DFT results

Crystal & Space group & Case & Method & Remark & Result & expt. \\
\hline
V2AlO4 & I41/amd & - & LDA & - & magnetic moment 0.00 μB/atom & - \\
ordered ScSbSe₀.₅S₁.₅Te & - & sheet & PBEsol & - & mean in-plane Young's modulus of the sheet 66.38 N/m & - \\
PtSe₄Ti & P2/m, monoclinic & - & PBE+D3(BJ) & - & formation energy -0.66 eV/atom & - \\
Er₅In₄Ni₂ & Pbam, orthorhombic & - & PBE & - & volume 22.9 Å³/atom & - \\
barium antimonate (BaSb₂O₆) & P3̄1m, trigonal & -1.2% biaxial strain in the (0001) plane & CHGNet 0.3.0 (machine-learned potential) & without LO-TO splitting & highest zone-center phonon 586 cm-1 & - \\
NaCl-type indium monotelluride & - & -0.5% biaxial strain in the (001) plane & PBE & - & volume 30.9 Å³/atom & unstrained InTe (Fm-3m): volume = 29.22 Å³/atom (diffraction) \\
LaLuNbO₈Ta & P2, monoclinic & - & MACE-MPA-0 (machine-learned potential) & - & volume 13.2 Å³/atom & - \\
SnPbBr4 & P2/m & - & LDA & - & electron effective mass 0.37 m_e & - \\
Pb6SiO8 & P63mc & - & PBE & doubtful & hole mass (harmonic mean over directions) 2.438 m_e & - \\
ZrN & P63/mmc & - & LDA & - & density of states within about 0.2 eV of the Fermi level 0.263 states/eV per atom & - \\
Cd2Nb2O7 & Fd-3m & - & PBEsol & - & volume 12.7 Å³/atom & volume = 12.67 Å³/atom (diffraction) \\
laffittite (AgAsHgS₃) & - & -1.5% biaxial strain in the (001) plane & r2SCAN & - & volume 22.4 Å³/atom & unstrained AgAsHgS3 (Cc): volume = 21.86 Å³/atom (diffraction) \\
2H-gallium antimonide & - & -1% biaxial strain in the (0001) plane & PBE0 & - & calculated smallest direct gap 1.566 eV & GaSb (P63mc): band gap = 0.84 eV (nanostructure, monochromated valence EELS onset) \\
ordered W₀.₅Mo₀.₅Te₂ & P6̄m2, hexagonal & - & LDA & doubtful & hole mass (harmonic mean over directions) 1.454 m_e & - \\
cesium peroxide (CsO) & Immm, orthorhombic & +2% biaxial strain in the (100) plane & PBEsol & - & lattice constant a 4.221 Å; lattice constant b 6.484 Å; lattice constant c 7.594 Å; density 4.759 g/cm³; mean distance to the nearest neighbour 2.203 Å; shortest distance from Cs to its first shell of neighbours 2.910 Å & CsO (Immm): a = 4.322 Å (experimental cell quoted beside DFT, on the paper's own axes); unstrained CsO (orthorhombic, Immm): density = 4.7 g/cm³ \\
AuInSn & Cm, monoclinic & +1% biaxial strain in the (001) plane & LDA & - & volume 23.4 Å³/atom & - \\